Computed values

Task: estimate the DFT-PBE result for zincblende AsGa.
Answer: isotropic Poisson ratio (VRH) 0.228, empirically estimated Vickers hardness 6.128 GPa, polycrystalline longitudinal sound velocity 4.769 km/s, transverse elastic wave velocity in the polycrystal 2.832 km/s and Debye temperature from elastic constants 324.9 K
Experimentally, AsGa (F-43m) has a Poisson's ratio of 0.24, a Knoop hardness of 7.35 GPa (Knoop microindentation), a longitudinal speed of sound of 5.15 km/s (acoustic velocity for backward Brillouin scattering), a transverse speed of sound of 3.35 km/s (300 K) and a Debye temperature of 344 K (cubic).